Simulation summary

Formula	Symmetry	Case	Theory	Remark	Result	measured
La2PbSnS6	P21/c	-	PET-OMat-S (machine-learned potential)	-	polycrystalline shear modulus in the Voigt-Reuss-Hill approximation 18.35 GPa; aggregate Young's modulus Y (VRH) 49.24 GPa	-
Si8Ge7C	F-43m	+2% biaxial strain in the (001) plane	PET-MAD-S 1.6 (machine-learned potential)	-	V/N 20.1 Å^3/atom	-
Y2ZrO5	Cmcm	-	GGA-PBEsol	-	effective mass of electrons 0.53 m₀	-
ordered Cd0.25Zn0.75O	Amm2	-	SevenNet-l3i5+D3(BJ) (machine-learned potential)	without LO-TO splitting	top zone-centre optical mode 535 cm-1	-
NbWSi4	C2/m	+1.5% uniaxial strain along [010]	GGA-PBE	-	DOS within ~0.2 eV of EF 0.257 states/eV per atom; energy relative to the unstrained structure 2.310 meV per atom; uniaxial stress σ (positive in tension) 3.622 GPa	-
SrAgAs	P63/mmc	-	r2SCAN meta-GGA	-	V/N 25.0 Å^3/atom	volume 24.55 Å³/atom (diffraction)
AuAgSn8	C222	+1.5% biaxial strain in the (001) plane	GGA-PBEsol	-	longest Ag–neighbour distance in the first coordination sphere 2.908 Å; relative change in the (001) interplanar spacing -1.890 %	-
Ge3C	R3m	-	GGA-PBEsol	doubtful: it includes the strain energy of another functional's geometry	formation energy 0.56 eV/atom	-
CoRu2	Fm-3m	-	GGA-PBEsol	-	V/N 14.1 Å^3/atom	-
rock-salt LaS	Fm-3m	-	GGA-PBE	-	formation energy -2.17 eV/atom	formation enthalpy -472 kJ/mol, or -2.45 eV/atom (298 K, solution calorimetry)
VSn3S8	-	sheet	GGA-PBE	-	average nearest-neighbor distance 2.489 Å; vertical height h between the lowest and highest atoms 2.994 Å; a-axis length 7.277 Å; ⟨d⟩ from the V site to its 6 NNs 2.425 Å	-
Hf2Zr2SnS10	R-3m	-	MACE-MPA-0 (machine-learned potential)	-	V/N 20.1 Å^3/atom	-